With GW (G₀W₀@LDA), we obtain for 1T-HfSe2 (P-3m1) a calculated minimum vertical band gap of 1.965 eV. In the lab, it shows a smallest direct gap of 2.02 eV (1T, reflectivity).

Calculations on WC-type MoN (P-6m2) ([1-100] axis strained uniaxially by -2%) with r2SCAN meta-GGA yield a frequency of the lowest Γ-point optical mode (negative values denote imaginary frequencies) of 492.8 1/cm.